DFT results

According to PBEsol, a nitrogen-on-sulfur substitution (N_S) in lautite (CuAsS) [Pnma] (substitution level 1/8) has a substitution energy E_sub of 1.73 eV.

At the HSE06 level, an iron-on-zinc substitution (Fe_Zn) (site 2 of 6) in Zn6MgSe5Te2 [R3m] (substitution level 1/18) shows a substitution energy E_sub of 0.54 eV.

According to HSE06, the (100) surface of Ba2AuSe [Cmcm] (11.3 Å film) (remark: doubtful: it includes the strain energy of another functional's geometry) has a surface energy of 0.55 J/m^2.

According to r²SCAN+SOC, Sc3C2Sb [P6_3/mmc] has an average DOS within approximately ±0.4 eV of the Fermi level of 0.525 states/eV per atom.

At the PBEsol level, a RuPu(110) slab [Pm-3m] (4.7-Å-thick slab) (remark: doubtful) shows a surface energy of 1.35 J/m^2.

At the r²SCAN+SOC level, a ZnRh2Y2(010) slab [C2/c] (8.0-Å-thick slab) shows a work function of 3.36 eV.

According to MACE-MPA-0 (machine-learned potential), ZnLaPO [P4/nmm] has a volume per atom of 18.2 A^3/atom.

At the PBEsol+U level, an InCuSrS3(001) slab [P2_1/m] (8.1-Å-thick slab) (remark: doubtful: it includes the strain energy of another functional's geometry) shows a surface energy of 0.46 J/m^2.

According to BLYP, an ordered MgS0.5Te0.5(110) slab [I-42d] (10.7-Å-thick slab) has a conduction band minimum below the vacuum level of 3.07 eV.

According to HSE06, the (11-20) surface of SrCaZn2Sn2 [P3m1] (7.0 Å film) has a work function of 3.74 eV.

At the r²SCAN+rVV10 level, a lithium-on-magnesium substitution (Li_Mg) (4-fold site) in Mg3BN3 (magnesium boron nitride) [P4/mmm] (substitution level 1/24) (remark: doubtful) shows a net spin magnetisation per cell of 0.999 μB and a maximum local spin moment of 0.143 μB.

According to PBEsol, the (010) surface of SrTlO2Br [P21/m] (4.4 Å film) has an ionization potential of 5.81 eV.

At the LDA level, a freestanding sheet of WSSe shows an ionization potential of 5.61 eV.

According to r2SCAN, a (010) slab of GdF3 (gadolinium fluoride) [Pnma] (10.4-Å-thick slab) has a net magnetic moment μ of 1.75 μB per atom.

At the r²SCAN+D4 level, a neutral sulfur vacancy (V_S) (next to 4 Cd) in ZnCd5S2Te4 [P1] (supercell size: 24 atoms, reference: pure elements) shows a ΔEf of 3.02 eV.

At the HSE06 level, AlWN2 [P3m1] (remark: doubtful: it includes the strain energy of another functional's geometry) shows a formation energy from the elements of -0.68 eV/atom.

At the PBEsol level, Pt2Cu [Cmcm] shows a volume per atom of 13.9 A^3/atom.

According to PBEsol, CaAlAsO [P63mc] has a lowest Γ-point phonon frequency excluding acoustic modes (imaginary reported as negative) of 75.49 cm⁻¹.

According to LDA, the (010) surface of SrAuIn [Pnma] (9.5 Å film) (remark: doubtful: it includes the strain energy of another functional's geometry) has a surface energy of 1.03 J/m^2.

At the HSE06 level, a Ti2La3N6(101) slab [I4/mmm] (3.9-Å-thick slab) shows an average DOS within approximately ±0.2 eV of the Fermi level of 0.316 states/eV per atom.

At the HSE06 level, neutral copper on the lanthanum site (Cu_La) in InCu2LaO4 [P-3m1] (supercell of 32 atoms) shows a theoretical maximum bandgap in the neighbourhood of the Fermi energy of 1.197 eV, a theoretical E_LUMO − E_HOMO of 1.197 eV, a net spin magnetisation per cell of 2 μB and a maximum local spin moment of 0.941 μB.

At the r2SCAN level, Cu5Ge [Cmmm] shows a unit cell dimension a of 3.659 Å, a lattice constant b of 10.77 Å, a unit-cell parameter c of 3.665 Å, a density ρ of 8.976 g/cm3, an average distance from each atom to its closest neighbor of 2.540 Å and a shortest nearest-neighbor distance of 2.516 Å.

According to HSE06, the (101) surface of Fe3Pt2Pd [P4/mmm] (10.4 Å film) has a work function of 4.33 eV.

At the r2SCAN level, a tin-on-copper substitution (Sn_Cu) in CuAl2O4 (copper aluminate) [I4_1/amd] (substitution level 1/4) shows an average DOS within approximately ±0.4 eV of the Fermi level of 0.296 states/eV per atom, a spin polarization around the Fermi energy of -75.30 %, a net spin magnetisation per cell of 1 μB and a maximum local spin moment of 0.311 μB.

According to GAM, a neutral H interstitial in NaFeS2O8 [C2/m] (36-atom cell, from the pure elements) (remark: not the ground state; doubtful: it includes the strain energy of another functional's geometry) has a ΔEf of -0.81 eV.

At the HSE06 level, a neutral Pt-on-Hf antisite in HfPtNiZn [F-43m] (32-atom cell, from the pure elements) (remark: doubtful: it includes the strain energy of another functional's geometry) shows a ΔEf of 1.53 eV.

According to r²SCAN+D3(BJ), α-CuP2O4H4 has a unit cell dimension a of 7.036 Å, a lattice constant b of 5.275 Å, a unit-cell parameter c of 6.156 Å and a conventional-cell β of 98.16 degrees. When CuP2O4H4 (P21/c) is measured, a = 7.219, b = 5.346, c = 6.252 Å (270 K, X-ray diffraction, on the paper's own axes).

According to r²SCAN+D3(BJ)-ATM, neutral carbon on the silicon site (C_Si) (site 2 of 2) in NbSi4C5 [I-4m2] (supercell of 50 atoms) has an average DOS within approximately ±0.4 eV of the Fermi level of 0.244 states/eV per atom.

At the r2SCAN level, Ga2PtRhCa [P4/nmm] shows a volume per atom of 18.5 A^3/atom.

According to TASK, a silicon-on-lithium substitution (Si_Li) in cation-ordered rock-salt lithium orthoniobate (substitution level 1/12) has a net spin magnetisation per cell of 1 μB and a maximum local spin moment of 0.572 μB.

At the r2SCAN level, AgCu2Al2 [P4/mbm] shows a unit cell dimension a of 7.146 Å, a unit-cell parameter c of 2.770 Å, a density ρ of 6.783 g/cm3, an average distance from each atom to its closest neighbor of 2.542 Å and a shortest nearest-neighbor distance of 2.485 Å.

At the SevenNet-l3i5+D3(BJ) (machine-learned potential) level, neutral mercury on the selenium site (Hg_Se) (next to 1 Mg and 3 Zn) in ZnHgMgSe3 [P3m1] (supercell size: 24 atoms, reference: pure elements) shows a ΔEf of 2.63 eV.